First-principles data

When LaFeO3 (orthorhombic perovskite, Pnma) is measured, the ordered moment is 4.6 μB (for Fe). revTPSS predicts that rhombohedral LaFeO3 has a density of states N(E) averaged over approximately E_F ± 0.2 eV of 0.463 states/eV per atom, a degree of spin polarisation around E_F of -50.27 % and a largest on-site spin moment of 3.421 μ_B.

SCAN+rVV10 gives CaZnSn (P4/nmm) a density of states N(E) averaged over approximately E_F ± 0.2 eV of 0.173 states/eV per atom.

DFT (LDA) predicts that NbRu2Ga (Fm-3m) (on the lattice of VRu2Ga) has a density of states N(E) averaged over approximately E_F ± 0.2 eV of 0.091 states/eV per atom.

DFT-HSE06 gives cubic LaYAuZn (F-43m) a density of states N(E) averaged over approximately E_F ± 0.2 eV of 0.609 states/eV per atom, an average Fermi velocity of 5.118 10⁵ m/s, an arithmetic mean of the Voigt and Reuss shear moduli of 24.64 GPa, a Young's modulus (Voigt–Reuss–Hill average) of 65.70 GPa, a C11 of 95.41 GPa and a C12 of 50.68 GPa.

When unstrained Fe3Si (Fm-3m) is measured, the ordered moment is 2.4 μB (for Fe). HISS gives cubic Fe3Si (Fm-3m) (-2.4% uniaxial strain along [001]) a density of states N(E) averaged over approximately E_F ± 0.2 eV of 0.230 states/eV per atom, a degree of spin polarisation around E_F of -6.84 % and a largest on-site spin moment of 2.986 μ_B.

DFT-HSE06 gives cubic BaLaPt4 (F-43m) (on the lattice of CaLaPt4) a density of states N(E) averaged over approximately E_F ± 0.2 eV of 0.535 states/eV per atom.

As measured, WN (phase not stated) has a Young's modulus of 390 GPa (single crystal). DFT-PBEsol predicts that cubic WN (Pm-3m) has a density of states N(E) averaged over approximately E_F ± 0.2 eV of 0.285 states/eV per atom, an arithmetic mean of the Voigt and Reuss shear moduli of 238.4 GPa, a Young's modulus (Voigt–Reuss–Hill average) of 590.2 GPa, a C11 of 856.1 GPa, a C12 of 134.7 GPa and a C44 of 179.7 GPa.

DFT (LDA) gives tetragonal InBi (P4/nmm) (+2.4% biaxial strain in the (001) plane) (remark: doubtful) a density of states N(E) averaged over approximately E_F ± 0.2 eV of 0.365 states/eV per atom and an E(ε) − E(0) of 6.314 meV atom⁻¹.